- HfZr3N [Pm-3m]: DFT (r2SCAN) electron-phonon coupling constant λ 0.531, electrons' mean free path at 300 K 3.822 nm
- TiRhPdCu [Pmmm], with the lattice vectors of ZrRhPdCu: DFT (PBEsol) electron-phonon coupling constant λ 0.129, electrons' mean free path at 300 K 18.13 nm
- TiSi4TaC6 [P3m1], biaxial ε_∥ = +2.4%, (10-10) plane: DFT (r2SCAN) (remark: doubtful) electron-phonon coupling constant λ 0.758, electrons' mean free path at 300 K 3.240 nm
- La2PtAgZn4 [Amm2]: DFT (r2SCAN) electron-phonon coupling constant λ 0.556, electrons' mean free path at 300 K 3.848 nm
- YPt [Pm-3m]: DFT (r2SCAN) (remark: doubtful: two programs disagree under PBEsol) electron-phonon coupling constant λ 0.408
- rock-salt zirconium mononitride, biaxial ε_∥ = -1.6%, (110) plane: DFT (r2SCAN) electron-phonon coupling constant λ 0.806, electrons' mean free path at 300 K 5.177 nm [expt.: unstrained ZrN (Fm-3m): electron–phonon coupling constant = 0.6266 (by McMillan's formula)]
- ZnAg3 [Pmmm]: DFT (r2SCAN) electron-phonon coupling constant λ 0.287, electrons' mean free path at 300 K 21.89 nm
- ordered Hf0.5Zr0.5Al [Amm2]: DFT (r2SCAN) electron-phonon coupling constant λ 0.447, electrons' mean free path at 300 K 5.242 nm
- Ta2NbW3 [Cmmm]: DFT (r2SCAN) electron-phonon coupling constant λ 0.437, electrons' mean free path at 300 K 10.03 nm
- Zr3HfCN3 [Amm2], with the lattice vectors of Zr3NbCN3: DFT (PBEsol) electron-phonon coupling constant λ 0.496, electrons' mean free path at 300 K 8.223 nm
- Cu2Pt [Cmcm]: DFT (PBEsol) electron-phonon coupling constant λ 0.103, electrons' mean free path at 300 K 33.67 nm
- SrZn2AlSi [Imm2]: DFT (r2SCAN) electron-phonon coupling constant λ 0.295, electrons' mean free path at 300 K 14.98 nm
- cubic perovskite BaNbO3 [Pm-3m]: DFT (r2SCAN) electron-phonon coupling constant λ 0.216, electrons' mean free path at 300 K 15.45 nm
- Sc2IrZn [Fm-3m]: DFT (PBEsol) electron-phonon coupling constant λ 0.343, electrons' mean free path at 300 K 6.580 nm
- NbTiGeSi3 [C2]: DFT (r2SCAN) electron-phonon coupling constant λ 0.199, electrons' mean free path at 300 K 19.33 nm
- Mg2Sc6NO [Fm-3m]: DFT (PBEsol) (remark: doubtful) electron-phonon coupling constant λ 0.136, electrons' mean free path at 300 K 10.53 nm
- MgNi2Al [Fm-3m]: DFT (r2SCAN) (remark: doubtful: two programs disagree under PBEsol) electron-phonon coupling constant λ 0.215
- In3NAsSb [P3m1], uniaxially strained by -1% along [1-100]: DFT (r2SCAN) (remark: doubtful) electron-phonon coupling constant λ 0.333, electrons' mean free path at 300 K 7.195 nm
- Ni2Cu3 [C2/m]: DFT (r2SCAN) electron-phonon coupling constant λ 0.070, electrons' mean free path at 300 K 31.55 nm
- BaLaPt4 [F-43m]: DFT (r2SCAN) electron-phonon coupling constant λ 0.694, electrons' mean free path at 300 K 4.099 nm
- TaTiSi4 [C2/m]: DFT (PBEsol) electron-phonon coupling constant λ 0.428, electrons' mean free path at 300 K 7.023 nm
- Ti2VAu [Ama2]: DFT (r2SCAN) electron-phonon coupling constant λ 0.374, electrons' mean free path at 300 K 3.410 nm
- fluorite-type yttrium(II) hydride: DFT (PBEsol) electron-phonon coupling constant λ 0.236, electrons' mean free path at 300 K 11.69 nm
- Y2Ir2Cu [Immm], on the lattice of Y2Ir2Ag: DFT (r2SCAN) electron-phonon coupling constant λ 0.499, electrons' mean free path at 300 K 5.855 nm